Computed values

## ZrGa$_2$ (Cmmm)
PET-OMat-S (machine-learned potential) results
mean atomic volume: 18.1 Å³/atom
observed: volume 17.69 Å³/atom (diffraction)

## TiTaMn$_4$ (F-43m)
r²SCAN results
remark: doubtful
unit cell dimension a: 6.832 angstrom